According to PBE+U, EuAl7Ge3 (R-3c) has a cell length a of 8.651 Å and a c of 20.48 Å.
At the PBE level, L12 lanthanum tristannide shows a cell length a of 4.820 Å, a density ρ of 7.341 g/cm³ and an average nearest-neighbor distance of 3.408 Å. Measurements on it find a = 4.778 Å (polycrystal, powder X-ray diffraction).
At the PBEsol level, Pb2LaNbO6 (Pmm2) (-3% uniaxial strain along [001]) shows a cell length a of 3.988 Å, a lattice parameter b of 7.998 Å, a c of 5.289 Å, a density ρ of 7.305 g/cm³, an average nearest-neighbor distance of 2.077 Å and a shortest Pb–neighbor distance in the first coordination shell of 2.302 Å.
According to PBEsol, VZn2Ge (P4/mmm) has a cell length a of 3.724 Å, a c of 3.970 Å, a density ρ of 7.672 g/cm³ and an average nearest-neighbor distance of 2.633 Å.
At the r2SCAN level, Zr3TiO8 (Pmm2) shows a cell length a of 3.549 Å, a lattice parameter b of 7.101 Å, a c of 5.243 Å, a density ρ of 5.650 g/cm³ and an average nearest-neighbor distance of 1.995 Å.
According to PBE, Ta2NbN3 (P-6m2) (-0.8% [1-100] uniaxial strain) has a cell length a of 2.939 Å, a c of 8.693 Å, a density ρ of 12.62 g/cm³, an average nearest-neighbor distance of 2.226 Å, a shortest N–neighbor distance in the first coordination shell of 2.223 Å and a longest N–neighbour distance in the first coordination sphere of 2.241 Å.
At the rVV10 level, Ge2Sb2O5 (P-3m1) shows a cell length a of 3.501 Å, a c of 12.91 Å, a density ρ of 5.680 g/cm³ and an average nearest-neighbor distance of 2.324 Å.
At the PBEsol level, ordered Sc0.75In0.25N (R-3m) (-2% equibiaxial strain in (0001)) shows a cell length a of 3.143 Å, a c of 31.42 Å, a density ρ of 5.667 g/cm³, an average nearest-neighbor distance of 2.224 Å, a shortest In–neighbor distance in the first coordination shell of 2.284 Å and a longest In–neighbour distance in the first coordination sphere of 2.284 Å.
At the PBEsol level, C15 ZrZn2 (Fd-3m) (7.5 GPa) shows a cell length a of 7.150 Å, a density ρ of 8.067 g/cm³, an average nearest-neighbor distance of 2.673 Å, a shortest Zr–neighbor distance in the first coordination shell of 2.964 Å, a longest Zr–neighbour distance in the first coordination sphere of 3.096 Å and a relative volume variation of -5.499 %. In experiments on ZrZn2 (MgCu2 type (C15), Fd-3m) at ambient pressure, a = 7.394 Å. In experiments on ZrZn2 (cubic, Fd-3m) at ambient pressure, the density is 7.16 g/cm³.
According to PBE, NiAu2O4 (I4_1/a) (-1% equibiaxial strain in (001)) has a cell length a of 5.495 Å, a c of 11.25 Å, a density ρ of 10.11 g/cm³, an average nearest-neighbor distance of 1.925 Å, a shortest O–neighbor distance in the first coordination shell of 1.870 Å and a longest O–neighbour distance in the first coordination sphere of 2.075 Å.
According to PBEsol, Li3MoF6 (Fm-3m) (15 GPa) has a cell length a of 7.454 Å, a density ρ of 3.701 g/cm³, an average nearest-neighbor distance of 1.959 Å and a d_avg (Li site to first-shell neighbours) of 2.463 Å.
According to PBE, CrMn4Co10Ga5 (R-3m) has a cell length a of 4.043 Å and a c of 49.52 Å.